DFT results

Task: estimate the HSE06@PBE result for a sheet of 2H-WS2 (P63/mmc) (1 layer).
Answer: calculated E_g (direct) 2.351 eV
In experiments on bulk WS2 (P63/mmc), the smallest direct gap is 1.97 eV (spectroscopic ellipsometry).